Calculated properties

We ran r2SCAN+rVV10 on ordered Cs₂CdGe₀.₅Si₀.₅Te₄ in P4̄2m and found that its shear modulus is 10 GPa and its Young's modulus is 26 GPa.
We ran DFT-r2SCAN on LaSc₂O₄ in Cmcm and found that its energy of formation is -3.59 eV/atom.
When WRuB₄ in P6̄m2 is calculated with DFT-r2SCAN, the volume is 9.2 Å³/atom.
When the (101) surface of ZrTi3N3 in Cm is calculated with DFT-r2SCAN, the surface energy is 1.80 J/m2.
When PbYMn₂Te₈ in Pmma is calculated with r2SCAN+rVV10, the density is 6.23 g/cm³, the energy above competing phases is 80 meV/atom, the cohesive energy is 3.43 eV/atom and the states at Fermi level is 0.44 per eV per atom.
We ran r2SCAN+rVV10 on cubic CsCdBr₃ and found that its volume is 33.2 Å³/atom. Measurements on it find a volume of 30.28 Å³/atom (diffraction).
We ran r2SCAN+U on Ni3GeO5 in P-31m and found that its energy of formation is -1.31 eV/atom.
When Th(CN₂)₂ in Fddd is calculated with DFT-HSE06, the calculated band gap is 4.48 eV.
We ran r2SCAN+U on Ag₂Ni₃Mn₃FePt(AsO₄)₂(PO₄)₄ in P1 and found that its shear modulus is 48 GPa and its Young's modulus is 128 GPa.
When NiPd3O6 in Pbam (gap: HSE06, wavelength: 337, period: 93, width: 28, height: 138) is calculated with Meep, on r2SCAN+U with the gap of HSE06, the wire-grid extinction ratio at 337 nm is 33.0 dB and the wire-grid transmittance at 337 nm is 63 %.
We ran r2SCAN with the coupling to phonons on InSnBi in R3m and found that its Sommerfeld coefficient γ in r2SCAN is 9.81 mJ/(mol K²).
We ran r2SCAN+rVV10 on Fe₂RuTe₃Se₃ in Pmn2₁ and found that its density is 7.96 g/cm³, its energy above competing phases is 76 meV/atom and its cohesive energy is 3.84 eV/atom.
When CuSiB6 in Cmce is calculated with r2SCAN+rVV10, the energy of formation is 0.03 eV/atom.
We ran r2SCAN, harmonic on Li4Ca3O5 in R-3m and found that its lowest optical phonon at Γ (negative if imaginary) by r2SCAN is 117 cm⁻¹, its highest phonon at Γ without the LO shift by r2SCAN is 670 cm⁻¹, its lowest phonon among the waves that double the cell (negative if imaginary) by r2SCAN is 59 cm⁻¹, its most imaginary phonon (negative, or 0 if there is none) by r2SCAN is 0 cm⁻¹, its top of the phonon spectrum by r2SCAN is 731 cm⁻¹ and its mean phonon frequency by r2SCAN is 359 cm⁻¹.
We ran DFT-r2SCAN on Hf₂TiNbN₄ in P4/mmm and found that its energy of formation is -1.69 eV/atom.
We ran DFT-r2SCAN on Ag₅Pb₂O₆ in P3̄1m and found that its density is 8.80 g/cm³, its energy above competing phases is -9 meV/atom, its cohesive energy is 3.42 eV/atom and its states at Fermi level is 0.10 per eV per atom.
When the (010) surface plane of La₁₄Ti₁₂O₄₅ in P1 is calculated with DFT-r2SCAN, the surface energy is 1.22 J/m2.
When the (101̄1) surface plane of HgIn₂Te₄ in R3 is calculated with DFT-r2SCAN (remark: may be polar), the surface energy is 0.32 J/m2.
We ran r2SCAN+rVV10 on Li₂InBi in Fm3̄m and found that its energy of formation is -0.39 eV/atom.
We ran DFT-HSE06 on KMgAlP2 in P3m1 and found that its volume is 23.3 Å³/atom.
When the (010) surface plane of SnSe in Ama2 is calculated with DFT-r2SCAN, the surface energy is 0.10 J/m2.
When Sn2GeRuS4 in Cmc21 is calculated with DFT-r2SCAN, the density is 4.72 g/cm³, the energy above competing phases is 38 meV/atom and the cohesive energy is 4.04 eV/atom.
We ran Boltzmann equation in PET-MAD, on a structure that the potential relaxed and DFT didn't on MgBeTe₂ in P4̄m2 (temperature: 300) and found that its mean lattice thermal conductivity at 300 K by the Boltzmann equation in a learned potential is 22.09 W/(m K), its lattice thermal conductivity in its best direction at 300 K by the Boltzmann equation in a learned potential is 23.88 W/(m K), its lattice thermal conductivity in its worst direction at 300 K by the Boltzmann equation in a learned potential is 18.50 W/(m K), its ratio of the best direction's lattice thermal conductivity to the worst's at 300 K by the Boltzmann equation in a learned potential is 1.29, its mean lattice thermal conductivity with one isotope of each element at 300 K by the Boltzmann equation in a learned potential is 24.90 W/(m K) and its mean width of the phonons, as a share of their frequency, at 300 K by the Boltzmann equation in a learned potential is 0.68 %.
We ran DFT-r2SCAN on Ca₃Mg₂Hg₃ in P6₃/mcm and found that its calculated band gap is 0.00 eV.
When KCuO₂ in P4/mbm is calculated with r2SCAN+U, the lattice thermal conductivity along a at 300 K by the Boltzmann equation in r2SCAN+U is 3.13 W/(m K), the lattice thermal conductivity along b at 300 K by the Boltzmann equation in r2SCAN+U is 3.13 W/(m K), the lattice thermal conductivity along c at 300 K by the Boltzmann equation in r2SCAN+U is 31.13 W/(m K), the lattice thermal conductivity in its best direction at 300 K by the Boltzmann equation in r2SCAN+U is 31.13 W/(m K), the free path beyond which half of the heat is carried at 300 K by the Boltzmann equation in r2SCAN+U is 12.9 nm and the mean lattice thermal conductivity with one isotope of each element at 300 K by the Boltzmann equation in r2SCAN+U is 12.65 W/(m K).
When RbCu₂I₂Br in Imm2 is calculated with r2SCAN+rVV10, the bulk modulus is 28 GPa.
We ran B3LYP on LiMg2BTe4 in I-42m and found that its net moment is 0.00 μB/atom.
When the (0001) surface plane of TlBiS₂ in R3̄m is calculated with r2SCAN+rVV10, the ionization energy is 4.38 eV.
When RaNiO3 in P63/mmc is calculated with r2SCAN+U, the volume is 14.0 Å³/atom.
When Cs4K3GaAs2 in C2/m (wavelength: 555, thickness: 200) is calculated with DFT-r2SCAN, the redness a* is -1, the yellowness b* is -18, the chroma C* is 18, the share of sunlight that a flat surface absorbs is 65 %, the transmittance of daylight through a film 200 nm thick is 12 % and the width of the hyperbolic range of photon energy is 0.22 eV.
When Na2BaGa2O2N2 in P42/m is calculated with DFT-r2SCAN, the calculated band gap is 1.89 eV.
We ran DFT-HSE06 on Ca₂Ge₃F₁₅ in P1 and found that its calculated band gap is 6.71 eV.